Compound	Space group	Functional	Remark	Volume per atom [Å3/atom]	measured
Ca1 Ni2 Sb2 Zr1	#160	PBEsol	-	19.7	-
Bi1 O2 S4 Sb3	#8	PBEsol	-	21.4	-
Cd2 Hg1 Se5 Zn2	#160	PBEsol	-	25.9	-
Ag2 Ba2 Co1 O2 Se2	#139	r2SCAN	doubtful: it relaxed to a cell whose proportions differ from the given one's by over 8%	19.9	volume 19.85 Å³/atom (298 K, diffraction)
B1 Cu1 O2	#122	HSE06	-	8.0	-
Ta1 W8 Zr3	#156	HSE06	-	18.1	-
C1 Co1 Fe2 Y1	#123	PET-OMat-S (machine-learned potential)	-	12.0	-
HfTiCu2Si4	P4mm	PBEsol	-	14.1	-
S1 Se7 Zr4	#160	r2SCAN	-	26.3	-
Al1 Ga2 Mn3	#65	PET-OMat-S (machine-learned potential)	-	13.3	-
Ge2 Ni2 Ti1 Zr1	#115	MS-PBEl	-	15.8	-
As3 Fe4 Nb2 P1 Zr2	#6	PET-OMat-S (machine-learned potential)	-	14.4	-